TiNi2Al in P4/mmm; HSEsol; atomic volume: 12.4 Å3/atom
zirconium disulphide in P63mc, hexagonal, -0.5% biaxial strain in the (0001) plane; SCAN+rVV10; atomic volume: 23.1 Å3/atom
Cu6SnO8 in Fm-3m, cubic, at 6 GPa; MACE-MPA-0 (machine-learned potential); atomic volume: 12.8 Å3/atom
Zn3CdSi4As6Sb2 in P1; SevenNet-0 (machine-learned potential); atomic volume: 24.3 Å3/atom
tricalcium divanadate in C2/m, monoclinic; r2SCAN; atomic volume: 13.0 Å3/atom
In2NP in Cm, monoclinic; PET-OMat-S (machine-learned potential); atomic volume: 20.8 Å3/atom
La4TaAs2Te in P2/m, monoclinic; r2SCAN; atomic volume: 30.8 Å3/atom
Zn3As2 in P-3m1; MACE-MPA-0 (machine-learned potential); atomic volume: 19.1 Å3/atom [measured: Zn3As2 (Pn-3m): volume = 19.61 Å³/atom (diffraction)]